Computed values

Calculations on tetragonal B7NP6 (I-4m2) (-3.6% axial strain in the [001] direction) with HSE06 yield a calculated energy gap of 1.10 eV.
With PBEsol, we obtain for tetragonal WAl (I4_1/amd) an E_f of -0.03 eV atom⁻¹.
Calculations on tetragonal Na2BaSrAs2 (P-4m2) with HSE06 (remark: without LO-TO splitting) yield a highest Γ-point phonon frequency of 179 cm-1.
With r²SCAN, we obtain for orthorhombic VPd2 (Immm) (-2.4% axial strain in the [001] direction) a N(E) within ~0.2 eV of EF of 0.806 states/eV per atom, a mean Fermi velocity ⟨vF⟩ of 4.215 10⁵ m/s, an elastic strain energy of 5.056 meV atom⁻¹ and a σ (uniaxial, tension positive) of -4.974 GPa.
With r²SCAN, we obtain for orthorhombic Sc4OSe3 (Cmmm) (at the lattice parameters of Sc4CSe3) a calculated energy gap of 0.00 eV.
Calculations on SnSi7 (R3) with r²SCAN yield a calculated density of 3.320 g cm⁻³, an average nearest-neighbor distance of 2.371 Å, a cell parameter a of 9.697 Å, a cell length c of 5.810 Å and a ⟨dNN⟩ (Sn site, 4-fold coordination) of 2.602 Å.
With BEEF-vdW, we obtain for cubic MoNiAl2 (Fm-3m) (remark: without LO-TO splitting) a highest Γ-point phonon frequency of 318 cm-1.
Calculations on monoclinic La4PAsSb2 (P2/m) (-1% axial strain in the [001] direction) with r²SCAN (remark: without LO-TO splitting) yield a highest Γ-point phonon frequency of 206 cm-1.
With mBEEF, we obtain for tetragonal Ta3In (P4/mmm) (under biaxial strain of -2.4% in the (100) plane) a N(E) within ~0.2 eV of EF of 0.560 states/eV per atom, a mean Fermi velocity ⟨vF⟩ of 3.556 10⁵ m/s, an elastic strain energy of 15.40 meV atom⁻¹ and a mean in-plane normal stress in the tension-positive convention of -5.310 GPa.
With OFR2, we obtain for LiMgPdSn-type CrFeCoGa (remark: doubtful: it includes the strain energy of another functional's geometry) an E_f of 0.07 eV atom⁻¹.
With AM05, we obtain for NiAs-type magnesium telluride (under biaxial strain of +1% in the (0001) plane) a calculated lowest direct bandgap of 1.673 eV. As measured, unstrained MgTe (zincblende, F-43m) has a band gap of 3.4 eV (direct, low temperature).
Calculations on BaCdO2 (P3121) with PBEsol0 yield a cell volume per atom of 18.9 A^3/atom. Experimentally, BaCdO2 (Pnma) has a volume of 16.86 Å³/atom (diffraction).